DFT results

Crystal & Symmetry & Case & Method & V/N [Å^3/atom] & experiment \\
\hline
Co$_4$Ca$_2$B$_4$ON & Cmmm, #65 & -1.2% strain applied along the [100] axis & CHGNet 0.3.0 (machine-learned potential) & 10.6 & - \\
MoP & P$\bar{6}$m2, #187 & - & MACE-MPA-0 (machine-learned potential) & 14.2 & volume 14.35 Å³/atom (diffraction) \\
GaTlCl$_2$F$_4$ & C2/m, #12 & - & PET-MAD-S 1.6 (machine-learned potential) & 16.2 & - \\
MgNi2In & P63/mmc & - & MS-PBEl & 15.1 & - \\
MoTaNb$_2$ & Cmm2, #35 & - & SCAN & 17.2 & - \\
AlCuNi & Imma, #74 & - & MACE-MPA-0 (machine-learned potential) & 12.8 & - \\
WMo$_3$O$_{12}$ & Pm, #6 & - & PET-OMAD-S (machine-learned potential) & 14.0 & - \\
CdI2-type SiS$_2$ & P$\bar{3}$m1, #164 & +0.75% strain applied along the [11$\bar{2}$0] axis & PET-OMAD-S+D3(BJ) (machine-learned potential) & 16.8 & unstrained SiS2 (I-42d): volume 21.34 Å³/atom (diffraction) \\